SevenNet-l3i5+D3(BJ) (machine-learned potential) run on Li2N2C2SO (Pm) finished: volume = 14.7 Å³/atom
LDA run on Co2NiGa (P4/mmm), spins up-up-down-down finished: net moment = 0.00 μB/atom
MACE-MPA-0 (machine-learned potential) run on tetragonal Fe4PtCo4 (I4/mmm, tetragonal) finished: energy of formation = 0.01 eV/atom
r2SCAN run on trigonal GaIn3Ba2O8 (P3, trigonal) finished: theoretical smallest direct gap = 2.136 eV
r2SCAN run on monoclinic Sc2Ba2O5 (C2/m, monoclinic), cell parameters taken from Sr2Sc2O5 finished: mean electron mass = 0.75 m_e
PBEsol run on orthorhombic RhPt3Nb4 (Pmmm, orthorhombic) finished: lowest optical phonon at the zone centre (negative if imaginary) = 99.24 cm⁻¹
SOGGA run on tetragonal CuMn4V5 (P4/mmm, tetragonal) (remark: doubtful: it includes the strain energy of another functional's geometry) finished: energy of formation = -0.20 eV/atom
PET-OMAD-S (machine-learned potential) run on rhombohedral VTi3C2N2 (R-3m, rhombohedral) finished: lowest optical phonon at the zone centre (negative if imaginary) = 165.1 cm⁻¹
HLE17 run on monoclinic C12H30I4N2 (C2/m, monoclinic), external pressure of 1.5 GPa finished: theoretical smallest direct gap = 2.131 eV
r²SCAN+D3(BJ) run on monoclinic Mo2ZrO8 (C2/m, monoclinic), -0.8% [001] uniaxial strain finished: hole mass (harmonic mean over directions) = 2.234 m_e, energy relative to the unstrained cell = 0.171 meV/atom, uniaxial stress, positive in tension = -0.134 GPa
HSE06 run on cubic Bi4Cu3La3 (I-43d, cubic) finished: theoretical smallest direct gap = 0.600 eV
PBEsol run on tetragonal BiCu3 (I4/mmm, tetragonal), cell parameters taken from Ni3Bi finished: density of states within about 0.2 eV of the Fermi level = 0.324 states/eV per atom, mean Fermi velocity = 9.057 10⁵ m/s
LDA run on hexagonal Ni5Li (P-62m, hexagonal) finished: net moment = 0.41 μB/atom
HSE06 run on tetragonal SnBeLi2Se4 (I-4, tetragonal), external pressure of 0.5 GPa finished: lattice constant a = 5.815 Å, lattice constant c = 10.71 Å, density = 4.196 g/cm³, mean distance to the nearest neighbour = 2.347 Å, shortest distance from Sn to its first shell of neighbours = 2.535 Å, longest distance from Sn to its first shell of neighbours = 2.535 Å
PBEsol run on tetragonal CaBa3S4 (P4/mmm, tetragonal), cell parameters taken from Ba3CaSe4 finished: elastic constant C33 = 57.97 GPa, elastic constant C44 = 20.81 GPa, Poisson's ratio (Hill average) = 0.195, longitudinal speed of sound in a polycrystal = 3.981 km/s, transverse speed of sound in a polycrystal = 2.451 km/s, elastic Debye temperature = 250.9 K
r2SCAN run on tetragonal GaNi9Sc2 (P4/mmm, tetragonal), +1.2% isotropic strain within the (001) plane (remark: doubtful) finished: energy relative to the unstrained cell = 2.081 meV/atom, mean in-plane stress, positive in tension = 2.291 GPa
r²SCANh run on rhombohedral Ru4Si3Ge (R3, rhombohedral), -1.2% [1-100] uniaxial strain finished: theoretical smallest direct gap = 0.730 eV
r2SCAN run on PbMg2Cl6 (P-31m) finished: volume = 25.1 Å³/atom
PBEsol+SOC run on tetragonal In2CoSc3 (P4/mmm, tetragonal), external pressure of 15 GPa finished: theoretical band gap = 0.00 eV
HSE06 run on tetragonal GaInB2N4 (I-42m, tetragonal) finished: lattice constant a = 4.074 Å, lattice constant c = 8.786 Å, density = 5.971 g/cm³, mean distance to the nearest neighbour = 1.743 Å
LDA run on tetragonal Au4Pt4Zr (I4/mmm, tetragonal) finished: density of states within about 0.2 eV of the Fermi level = 0.269 states/eV per atom
TASK run on orthorhombic CClN (Imm2, orthorhombic) finished: hole mass (harmonic mean over directions) = 1.633 m_e
MACE-MPA-0 (machine-learned potential) run on Hf3Co2Ir2Si5 (Pmm2) (remark: without LO-TO splitting) finished: top optical phonon = 436 cm-1
RPA@PBEsol run on tetragonal AgPd2Fe (P4/mmm, tetragonal) (remark: doubtful: it includes the strain energy of another functional's geometry) finished: energy of formation = -0.13 eV/atom
r2SCAN run on trigonal TaTiScO6 (P-31c, trigonal) finished: bulk modulus = 188 GPa
PET-OMat-S (machine-learned potential) run on CsTcF6 (R-3m), -1.5% biaxial strain in the (0001) plane finished: energy relative to the unstrained cell = 0.613 meV/atom, mean in-plane stress, positive in tension = -0.376 GPa
r²SCAN+D4 run on monoclinic Al3GaP2Sb2 (Cm, monoclinic), +3% isotropic strain within the (001) plane finished: theoretical smallest direct gap = 0.507 eV
EAM (force field) run on cubic Pd7Ta (Fm-3m, cubic) finished: longitudinal speed of sound in a polycrystal = 4.110 km/s, transverse speed of sound in a polycrystal = 1.623 km/s, elastic Debye temperature = 221.1 K
PBEsol run on tetragonal Ni4W (I4/m, tetragonal), -1.5% isotropic strain within the (110) plane finished: volume = 11.1 Å³/atom; vs expt.: unstrained Ni4W (I4/m): volume 11.67 Å³/atom (diffraction)
WC run on monoclinic BiPb4SbBr2 (P2/m, monoclinic) finished: theoretical band gap = 0.00 eV
MS-B86bl run on orthorhombic MgCaF4 (Cmcm, orthorhombic) finished: theoretical smallest direct gap = 6.852 eV
HSE06 run on monoclinic Sc4As2Se3 (C2/m, monoclinic) finished: shortest distance from As to its first shell of neighbours = 2.545 Å, longest distance from As to its first shell of neighbours = 2.659 Å